Calculated properties

[DFT (r2SCAN)] Nb3Zn3N (space group Fd-3m): magnetic moment per atom = 0.00 Bohr magnetons per atom
[DFT (r2SCAN)] zinc-blende gallium(III) nitride: magnetic moment per atom = 0.00 Bohr magnetons per atom
[DFT (r2SCAN)] Ba2Ti5O9 (space group P4/mmm) (remark: the magnetic order is undecided): magnetic moment per atom = 0.02 Bohr magnetons per atom
[DFT (r2SCAN)] Fe4CoGa (space group P4/mmm): magnetic moment per atom = 2.04 Bohr magnetons per atom
[DFT (r2SCAN)] SmEuIr4 (space group F-43m) (remark: 4f moments left out): magnetic moment per atom = 1.05 Bohr magnetons per atom
[DFT (r2SCAN)] AgCdF3 (space group R3c): magnetic moment per atom = 0.00 Bohr magnetons per atom
[DFT (r2SCAN)] Fe2Ni3 (space group P4/mmm): magnetic moment per atom = 1.58 Bohr magnetons per atom [expt.: Fe0.4Ni0.6 (alloy, Fm-3m): saturation moment per atom 1.5 μB (magnetisation)]
[DFT (r2SCAN)] Sc2CdN (space group P63/mmc): magnetic moment per atom = 0.00 Bohr magnetons per atom
[r2SCAN+rVV10] Al11O15N (space group P1): magnetic moment per atom = 0.00 Bohr magnetons per atom
[DFT (r2SCAN)] Cu3NbO4 (space group I-42m): magnetic moment per atom = 0.00 Bohr magnetons per atom
[hybrid DFT (HSE06)] PbBiSe2Br (space group C2/m): magnetic moment per atom = 0.00 Bohr magnetons per atom
[DFT (r2SCAN)] Sc5ZrCo4 (space group Cm): magnetic moment per atom = 0.00 Bohr magnetons per atom
[r2SCAN+rVV10] Na2Sn2S5 (space group C2/c): magnetic moment per atom = 0.00 Bohr magnetons per atom
[r2SCAN+rVV10] (SOF3)(PF6) (space group Pnma): magnetic moment per atom = 0.00 Bohr magnetons per atom
[r2SCAN+rVV10] LiSbS (space group P4/nmm): magnetic moment per atom = 0.00 Bohr magnetons per atom
[DFT (r2SCAN)] MgCdSi2P4 (space group I-4): magnetic moment per atom = 0.00 Bohr magnetons per atom
[DFT (r2SCAN)] PtSe (space group P42/mmc): magnetic moment per atom = 0.00 Bohr magnetons per atom
[DFT (r2SCAN)] Ti2NbB4 (space group Immm): magnetic moment per atom = 0.00 Bohr magnetons per atom
[r2SCAN+U] AlTi2O5 (space group Cmc21): magnetic moment per atom = 0.00 Bohr magnetons per atom
[DFT (r2SCAN)] Sr8Fe3N8 (space group C2/m) (remark: the magnetic order is undecided): magnetic moment per atom = 0.00 Bohr magnetons per atom
[r2SCAN+rVV10] Na6BaI8 (space group Fm-3m): magnetic moment per atom = 0.00 Bohr magnetons per atom
[r2SCAN+rVV10] Mg6SiO8 (space group Fm-3m): magnetic moment per atom = 0.00 Bohr magnetons per atom
[r2SCAN+rVV10] CuAlGeS4 (space group I-4): magnetic moment per atom = 0.00 Bohr magnetons per atom
[DFT (r2SCAN)] MnCoGa (space group P-3m1): magnetic moment per atom = 0.00 Bohr magnetons per atom
[DFT (r2SCAN)] Ti3Co5 (space group Cmmm): magnetic moment per atom = 0.64 Bohr magnetons per atom
[DFT (r2SCAN)] LaCdTl (space group P63/mmc): magnetic moment per atom = 0.10 Bohr magnetons per atom
[hybrid DFT (HSE06)] K2Pb3MnO8 (space group R3m): magnetic moment per atom = 0.00 Bohr magnetons per atom
[DFT (r2SCAN)] K2CoO2 (space group P21/c): magnetic moment per atom = 0.00 Bohr magnetons per atom
[r2SCAN+U] CdCrO(PO4) (space group C2/c): magnetic moment per atom = 0.00 Bohr magnetons per atom
[DFT (r2SCAN)] Pr3Rh2Sn2 (space group Pbcm) (remark: 4f moments left out): magnetic moment per atom = 0.00 Bohr magnetons per atom
[DFT (r2SCAN)] AcVO4 (space group I41/a): magnetic moment per atom = 0.00 Bohr magnetons per atom
[HSE06+D3] chalcopyrite silver aluminium selenide (space group I-42d): magnetic moment per atom = 0.00 Bohr magnetons per atom